Computed values

cubic BeLi$_{2}$Cl$_{4}$ (No. 227) by HSE06 => calculated smallest direct gap 7.08 eV
rhombohedral RhMgF$_{6}$ (No. 148) by r2SCAN => calculated smallest direct gap 0.49 eV
tetragonal SnSrCs$_{2}$Te$_{4}$ (No. 121) by HSE06 => calculated smallest direct gap 2.15 eV
cubic beryllium aluminum oxide (BeAl$_{2}$O$_{4}$) (No. 227) by PBE0 => calculated smallest direct gap 9.45 eV, D$_{calc}$ 3.72 g cm⁻³; vs observed: BeAl2O4 (Pnma): density = 3.76 g/cm³; BeAl2O4 (chrysoberyl, Pnma): band gap = 9.0 eV (single crystal)
HfW2O8 (P-3m1) by HSE06 => calculated smallest direct gap 5.40 eV, D$_{calc}$ 5.81 g cm⁻³, energy above the convex hull of competing phases 11 meV/atom
trigonal Cu$_{3}$CsTe$_{2}$ (No. 164) by HSE06 => calculated smallest direct gap 2.15 eV
SnWO4 (Cmc21) by r2SCAN => calculated smallest direct gap 1.45 eV; vs observed: SnWO4 (β, cubic, P213): band gap = 2.6 eV
orthorhombic Fe$_{2}$BaSe$_{3}$ (No. 38) by r2SCAN+rVV10 => calculated smallest direct gap 0.94 eV; vs observed: Fe2BaSe3 (Pnma): band gap = 0.25 eV (single crystal, 300 K, optical conductivity onset from reflectivity)
Rb2CuMoF6 (Fm-3m) by PBE => calculated smallest direct gap 1.54 eV
trigonal AlLiRb$_{2}$F$_{6}$ (No. 164) by HSE06 => calculated smallest direct gap 9.41 eV
Cs4CoO3 (Imm2) by r2SCAN => calculated smallest direct gap 0.33 eV
CsAg2VS4 (I-42m) by PBE => calculated smallest direct gap 0.18 eV
triclinic LiRhAsO$_{4}$F (No. 2) by r2SCAN => calculated smallest direct gap 1.20 eV
eldfellite (sodium iron(III) sulfate) by r2SCAN+U => calculated smallest direct gap 2.41 eV
half-Heusler MgLiSb (No. 216) by HSE06 => calculated smallest direct gap 2.26 eV
orthorhombic BiNaO$_{2}$ (No. 43) by r2SCAN+rVV10 => calculated smallest direct gap 1.95 eV
rock-salt chromium mononitride (No. 225) by HSE06 => calculated smallest direct gap 1.87 eV
CdI2-type silicon disulfide by HSE06 => calculated smallest direct gap 2.85 eV
orthorhombic InCuF$_{6}$ (No. 34) by r2SCAN => calculated smallest direct gap 2.10 eV
tetragonal lithium orthoniobate (Li$_{3}$NbO$_{4}$) (No. 121) by HSE06 => calculated smallest direct gap 7.09 eV, D$_{calc}$ 3.24 g cm⁻³
orthorhombic barium thorate (BaThO$_{3}$) (No. 62) by HSE06 => calculated smallest direct gap 5.53 eV
monoclinic Ni$_{3}$SrO$_{6}$ (No. 12) by r2SCAN+U => calculated smallest direct gap 1.02 eV
orthorhombic PaInCs$_{2}$O$_{5}$ (No. 74) by HSE06 => calculated smallest direct gap 3.59 eV
CsNbBr3Cl3 (R3m) by HSEsol => calculated smallest direct gap 2.65 eV, D$_{calc}$ 3.27 g cm⁻³, energy above the convex hull of competing phases 8 meV/atom